Simulation summary

Experiment gives C (diamond, Fd-3m) a band gap of 5.5 eV (298 K). C [Cmcm] was studied in HSE06@PBE, where its calculated band-gap energy equals 4.0 eV.
Within DD-r2SCANH, BaHfN2O8 [P-3] is found to have a calculated band-gap energy of 7.3 eV.
Experiment gives GaS (3-layer polytype, R-3m) a band gap of 2.55 eV (film, room-temperature photoluminescence). GaS [R$\bar{3}$m] (uniaxial [11$\bar{2}$0] strain of -1.2%) was studied in B3PW91, where its calculated band-gap energy equals 2.9 eV.
VO [I$\bar{4}$m2] was studied in PBEsol+DMFT, where its calculated band-gap energy equals 0.0 eV.
Sn$_2$AuPd$_3$Sb$_6$ [R$\bar{3}$] was studied in optB88-vdW, where its calculated band-gap energy equals 0.0 eV.
CdHfO3 [I4/mcm] was studied in DFT (r2SCAN), where its calculated band-gap energy equals 1.7 eV.
WCl6 [R-3] (+4.5% shear strain between [1-100] and [11-20]) was studied in N12-SX, where its calculated band-gap energy equals 2.8 eV.
Within optPBE-vdW, CuPt$_6$Zr [P4/mmm] (under 16 GPa) is found to have a calculated band-gap energy of 0.0 eV.
AlIr$_2$Pt$_3$ [Cmmm] was studied in hybrid DFT (HSE06), where its calculated band-gap energy equals 0.0 eV.
HfPdFeGa [F-43m] was studied in DFT (r2SCAN) (remark: not the ground state), where its calculated band-gap energy equals 0.0 eV.
CO$_2$ [P2$_1$/c] was studied in DFT (PBEsol), where its calculated band-gap energy equals 7.1 eV.
Al$_3$In$_2$P$_5$ [R3m] ((0001) biaxial strain, ε = +2%) was studied in B3LYP, where its calculated band-gap energy equals 2.5 eV.
Within HISS, Ag$_3$Dy$_3$Si$_2$Ge [P$\bar{6}$2m] is found to have a calculated band-gap energy of 0.0 eV.
Within TASK, Cd$_4$SnTe$_5$ [R3m] is found to have a calculated band-gap energy of 1.7 eV.
RbCsO$_2$ [C2/c] (fixed CsKO$_2$ cell) was studied in GW (G0W0 from r2SCAN), where its calculated band-gap energy equals 3.9 eV.
Mg2PbHg4Se7 [R3m] was studied in DFT (LDA) (remark: doubtful: the gap is so narrow that the bands may be crossed or inverted), where its calculated band-gap energy equals 0.1 eV.
Within HSE03, In$_2$MnS$_2$Se$_2$ [C2] (UUD spin structure) is found to have a calculated band-gap energy of 1.8 eV.
Within hybrid DFT (HSE06), beta-MoSi$_2$ ((10$\bar{1}$0) biaxial strain, ε = -0.8%) is found to have a calculated band-gap energy of 0.5 eV.
ScLaO$_2$Se [Cmcm] (uniaxial [100] strain of +2.4%) was studied in AM05, where its calculated band-gap energy equals 2.0 eV.
TaVSi2As2 [P4mm] (+3.6% biaxial strain in the (110) plane, other dimensions held) was studied in r2SCAN-L, where its calculated band-gap energy equals 0.0 eV.
GaTiBr$_6$ [R$\bar{3}$] was studied in GAM, where its calculated band-gap energy equals 0.0 eV.
Ni$_7$Pd$_5$ [Cmmm] was studied in DFT (r2SCAN), where its calculated band-gap energy equals 0.0 eV.
Within hybrid DFT (HSE06), CrMgF$_5$ [C2/c] (two-up, two-down spin sequence) is found to have a calculated band-gap energy of 5.2 eV.
Within hybrid DFT (HSE06), TiLi$_2$Na$_2$S$_2$O$_2$ [C2/m] is found to have a calculated band-gap energy of 1.1 eV.